Simulation summary

Y2PdAl intermetallic in Amm2 by HSE (remark: doubtful: it includes the strain energy of another functional's geometry) -> formation energy from the elements -0.75 eV per atom
ordered Ba0.5Sr0.5Ag2Al in C2/m, 2:2 superlattice by GGA-PBEsol -> cell volume per atom 24.0 A^3/atom
ordered Ba0.5Ca0.5Ag2 in Pmma, 2:2 superlattice by r²SCAN -> formation energy from the elements -0.24 eV per atom
Co2Al2SiGe in P4mm, 1 + 1 superlattice by SOGGA11 (remark: doubtful) -> density of electronic states g(E) within roughly 0.4 eV on either side of the Fermi level 0.530 states/eV per atom, largest single-site spin moment (m_max) 0.342 Bohr magnetons
Yb2PdPtSb2 in Pmn21, 2 + 2 superlattice by GGA-PBEsol -> formation energy from the elements -0.94 eV per atom
ordered K0.5Rb0.5CuC2 in P4/mmm, 2:2 superlattice by GGA-PBEsol (remark: doubtful) -> electron effective mass m* 0.49 m_0
hexagonal yttrium(III) oxide in P-3m1 by SevenNet-0 (machine-learned potential) -> cell volume per atom 13.9 A^3/atom; vs expt.: Y2O3 (Ia-3): volume = 14.87 Å³/atom (diffraction)
tungsten niobium sulfide WNbS4 in P-6m2 by rev-vdW-DF2 -> density of electronic states g(E) within roughly 0.4 eV on either side of the Fermi level 0.385 states/eV per atom
RuWCo2 in Pmm2, 1 + 1 superlattice by PET-OMat-S (machine-learned potential) -> Debye temperature from elastic wave velocities 432.0 K
ordered Cd0.5Hg0.5O in Pmma, 1:1 superlattice by r2SCAN+D3(BJ) -> cell volume per atom 13.9 A^3/atom; vs expt.: Cd0.5Hg0.5O (C2/m): volume = 15.04 Å³/atom (diffraction)
TiCrAu10 intermetallic in Pmmm, 1:1 superlattice by MS0 -> density of electronic states g(E) within roughly 0.4 eV on either side of the Fermi level 0.476 states/eV per atom, spin polarisation of the electronic states near the Fermi level 16.87 %, largest single-site spin moment (m_max) 3.773 Bohr magnetons
Co2PtNi3 intermetallic in Amm2 by r²SCAN (remark: doubtful: it includes the strain energy of another functional's geometry) -> formation energy from the elements -0.02 eV per atom
orthorhombic SiS2 in Ibam by r2SCAN+D3(BJ) -> compression modulus 17 GPa
cobalt nickel indium antimonide CoNiInSb in Pmn2_1 by PBEsol+DMFT -> calculated E_gap 0.00 eV
TiPt4 intermetallic in R-3m by SevenNet-0 (machine-learned potential) -> compression modulus 155 GPa
HfTi2AlN in Cmcm by HISS -> cell volume per atom 14.5 A^3/atom